Simulation summary

| Compound | Space group | measured | Functional | C33 [GPa] | C44 [GPa] | C66 [GPa] |
|---|---|---|---|---|---|---|
| BaMnF4 (barium manganese fluoride) | Cmc2_1, orthorhombic | - | HSEsol | 74.3 | 22.3 | 23.2 |
| NaI | Fm-3m | C44 7.42 GPa (NaCl type, single crystal, 298 K, adiabatic) | vdW-DF3-opt2 | 38.3 | 7.6 | 7.6 |
| PbFeO4B | Pnma, orthorhombic | - | MS2 | 151 | 87.7 | 58.0 |
| quartz-type gallium arsenate | - | C33 103.5 GPa (single crystal, Brillouin spectroscopy), C44 30.7 GPa (single crystal, Brillouin spectroscopy), C66 19.2 GPa (experiment quoted from Cambon et al.) | r2SCAN+D3 | 105 | 28.0 | 16.2 |
| wurtzite AlN | P63mc | C33 395 GPa (wurtzite), C44 125 GPa, C66 135 GPa (wurtzite, 300 K, from (C11-C12)/2) | r2SCAN+D3 | 386 | 124 | 135 |
| α-arsenic telluride | - | - | PBE+D3 | 53.6 | 50.0 | 19.5 |
| bcc potassium | - | C44 1.88 GPa (single crystal) | rev-vdW-DF2 | 4.2 | 2.7 | 2.7 |
| rock salt lithium iodide | - | C44 13.5 GPa (300 K) | PBE | 33.2 | 14.3 | 14.3 |
| MnB4 (manganese tetraboride) | P2_1/c, monoclinic | - | LDA | 581 | 257 | 254 |
| orthorhombic lanthanum gallate | Pnma, orthorhombic | - | rev-vdW-DF2 | 294 | 92.5 | 95.2 |
| α-BeH2 | Ibam | - | PBEsol | 93.7 | 32.3 | 25.8 |
| zirconium tin carbide MAX phase | - | - | rVV10 | 227 | 87.8 | 77.6 |